Relaxed structures from a DFT study of Ge on Zr's site in ZrO2 (P42/nmc)

They can include metastable forms and reference structures, such as a clean host or a free molecule. Learned potentials proposed many of the starting structures, and made any amorphous part.

A periodic cell (GeO40Zr19, charge +2), relaxed in r2SCAN with forces of up to 0.32 eV/Å left:
60
Lattice="3.6008 7.2017 -5.2272 3.6008 7.2017 5.2272 7.2017 -3.6008 -5.2272" pbc="T T T"
O 9.894 2.735 -8.115
O 8.101 4.477 -7.643
Zr 6.352 4.481 -6.603
Zr 9.92 4.512 -6.582
O 10.065 2.732 -5.483
O 6.197 6.205 -5.521
O 13.516 10.012 -5.494
O 6.333 2.81 -5.425
O 9.927 6.324 -5.431
O 8.105 0.958 -5.003
O 8.208 4.502 -5.05
O 11.928 8.054 -5.004
O 8.017 8.081 -4.889
Zr 4.437 6.233 -3.996
Zr 8.133 6.243 -3.97
Zr 8.142 -0.857 -3.944
Zr 8.113 2.724 -3.926
Zr 8.038 9.885 -3.877
Zr 11.684 9.909 -3.944
Zr 4.578 2.695 -3.813
Zr 11.66 6.435 -3.766
O 2.722 2.74 -2.878
O 9.944 2.65 -2.882
O 6.324 6.277 -2.933
O 6.352 -0.969 -2.832
O 6.337 2.811 -2.816
O 9.822 6.475 -2.809
O 9.86 9.814 -2.838
O 6.279 10.144 -2.847
O 8.037 0.994 -2.396
O 8.166 4.513 -2.402
O 4.529 4.56 -2.379
O 4.618 8.011 -2.364
O 11.706 8.123 -2.357
O 8.178 11.799 -2.409
O 4.54 0.933 -2.271
O 7.869 8.213 -2.183
Ge 6.24 7.7 -1.608
Zr 6.291 11.867 -1.435
Zr 2.666 0.893 -1.281
Zr 6.325 0.864 -1.276
Zr 6.353 4.436 -1.3
Zr 2.726 4.529 -1.34
Zr 9.919 4.586 -1.29
Zr 9.829 8.176 -1.229
O 6.28 6.389 -0.36
O 2.715 2.741 -0.253
O 6.401 2.625 -0.223
O 9.943 6.32 -0.223
O 5.707 8.958 -0.204
O 4.637 4.452 0.238
O 8.027 4.551 0.236
O 4.499 8.192 0.247
O 7.743 11.525 0.202
O 0.971 0.915 0.28
O 8.333 8.155 0.379
Zr 4.576 6.204 1.285
Zr 8.171 6.349 1.305
O 6.35 6.408 2.302
O 4.471 8.201 2.868
